Hg<sub>4</sub>Zn<sub>2</sub>S<sub>3</sub>Se<sub>3</sub> in No. 156, -2.25% biaxial strain in (0001), no Poisson relaxation by DFT (PBEsol) (remark: without LO-TO splitting) => ω<sub>max</sub>(Γ) 334 1/cm
Cs2SnCl4Br2 in I4/mmm by DFT-LDA (remark: without LO-TO splitting) => ω<sub>max</sub>(Γ) 284 1/cm
HfV<sub>2</sub>N in No. 129 by r2SCAN meta-GGA (remark: without LO-TO splitting) => ω<sub>max</sub>(Γ) 527 1/cm
CrIn<sub>4</sub> in No. 229 by AM05 (remark: without LO-TO splitting) => ω<sub>max</sub>(Γ) 269 1/cm
Cs<sub>4</sub>AgI<sub>3</sub> in No. 65, at a pressure of 8 GPa by r2SCAN meta-GGA (remark: without LO-TO splitting) => ω<sub>max</sub>(Γ) 143 1/cm
4H-ZnS in P63mc, +1.6% uniaxial strain along [0001] by DFT (PBEsol) (remark: without LO-TO splitting) => ω<sub>max</sub>(Γ) 333 1/cm [measured: unstrained ZnS (F-43m): highest zone-centre phonon 276.9 cm⁻¹ (inelastic neutron scattering at room temperature)]
Zn<sub>3</sub>Cu in No. 47 by PET-OMAD-S (machine-learned potential) (remark: without LO-TO splitting) => ω<sub>max</sub>(Γ) 213 1/cm
Rb2AcBiS4 in P2/m, at a pressure of 2 GPa by r2SCAN meta-GGA (remark: without LO-TO splitting) => ω<sub>max</sub>(Γ) 266 1/cm
MgGa<sub>2</sub>GeN<sub>4</sub> in No. 121 by DFT (PBEsol) (remark: without LO-TO splitting) => ω<sub>max</sub>(Γ) 708 1/cm
phi-AgIn<sub>2</sub> by DFT (PBEsol) (remark: doubtful: the k-mesh, or the interpolation on it, may be too coarse; without LO-TO splitting) => ω<sub>max</sub>(Γ) 173 1/cm
NaCuS in P-6m2 by DFT-LDA (remark: without LO-TO splitting) => ω<sub>max</sub>(Γ) 306 1/cm
K<sub>4</sub>H<sub>2</sub>ClBr in No. 10 by PET-OMat-S (machine-learned potential) (remark: without LO-TO splitting) => ω<sub>max</sub>(Γ) 577 1/cm
BaMg3La2 in P4/mmm, -1.5% uniaxial strain along [110] by DFT (PBEsol) (remark: without LO-TO splitting) => ω<sub>max</sub>(Γ) 208 1/cm
Ta<sub>2</sub>O<sub>5</sub> in No. 65, at a pressure of 6 GPa by optPBE-vdW (remark: without LO-TO splitting) => ω<sub>max</sub>(Γ) 878 1/cm
Rh<sub>2</sub>In<sub>3</sub> in No. 164, at a pressure of 16 GPa by vdW-DF-cx (remark: without LO-TO splitting) => ω<sub>max</sub>(Γ) 246 1/cm
La<sub>2</sub>InSi<sub>2</sub> in No. 71 by PET-MAD-S 1.6 (machine-learned potential) (remark: without LO-TO splitting) => ω<sub>max</sub>(Γ) 317 1/cm
LaPtSi<sub>3</sub> in No. 107 by PET-OMAD-S (machine-learned potential) (remark: without LO-TO splitting) => ω<sub>max</sub>(Γ) 402 1/cm
Cs2PtCl2Br2 in Pmm2, -3% biaxial strain in the (001) plane, other dimensions held by PET-OMAD-S (machine-learned potential) (remark: without LO-TO splitting) => ω<sub>max</sub>(Γ) 315 1/cm
MnPd<sub>7</sub> in No. 225 by HSE06 hybrid DFT (remark: not the ground state; without LO-TO splitting) => ω<sub>max</sub>(Γ) 229 1/cm
ordered Ba<sub>0.25</sub>Sr<sub>0.75</sub>AgIn in No. 6 by PET-OMat-S (machine-learned potential) (remark: without LO-TO splitting) => ω<sub>max</sub>(Γ) 126 1/cm
Mg3AlN3 in P4/mmm by DFT (PBEsol) (remark: without LO-TO splitting) => ω<sub>max</sub>(Γ) 947 1/cm
TiPt<sub>2</sub>S<sub>2</sub>Se<sub>4</sub> in No. 12, cell parameters taken from HfPt<sub>2</sub>S<sub>2</sub>Se<sub>4</sub> by r2SCAN+D3(BJ) (remark: without LO-TO splitting) => ω<sub>max</sub>(Γ) 304 1/cm
Ti3Sn in Pm-3m, -0.5% uniaxial strain along [111] by DFT (PBEsol) (remark: without LO-TO splitting) => ω<sub>max</sub>(Γ) 249 1/cm
MgScHf in No. 107 by PET-MAD-S 1.6 (machine-learned potential) (remark: without LO-TO splitting) => ω<sub>max</sub>(Γ) 229 1/cm
Au<sub>5</sub>Pt<sub>3</sub> in No. 123 by MACE-MPA-0 (machine-learned potential) (remark: without LO-TO splitting) => ω<sub>max</sub>(Γ) 144 1/cm
SnSSe in No. 156 by r2SCAN+D3(BJ) (remark: without LO-TO splitting) => ω<sub>max</sub>(Γ) 341 1/cm
NiHfZrSi3 in Amm2 by HSE06 hybrid DFT (remark: without LO-TO splitting) => ω<sub>max</sub>(Γ) 378 1/cm
Ti2ZnSn in P4/mmm by HSE06 hybrid DFT (remark: without LO-TO splitting) => ω<sub>max</sub>(Γ) 234 1/cm
CdSnGeO<sub>5</sub> in No. 15 by HSE06 hybrid DFT (remark: without LO-TO splitting) => ω<sub>max</sub>(Γ) 853 1/cm
Cu3Au-type Pt<sub>3</sub>In, (111)-plane biaxial strain: -0.8% by HISS (remark: without LO-TO splitting) => ω<sub>max</sub>(Γ) 197 1/cm
LiAgHgSiSe3Te in P1 by MACE-MPA-0 (machine-learned potential) (remark: without LO-TO splitting) => ω<sub>max</sub>(Γ) 363 1/cm
ordered In<sub>0.5</sub>Ga<sub>0.5</sub>As<sub>0.25</sub>Sb<sub>0.75</sub> in No. 25, (100)-plane biaxial strain: -1% by SevenNet-0 (machine-learned potential) (remark: without LO-TO splitting) => ω<sub>max</sub>(Γ) 198 1/cm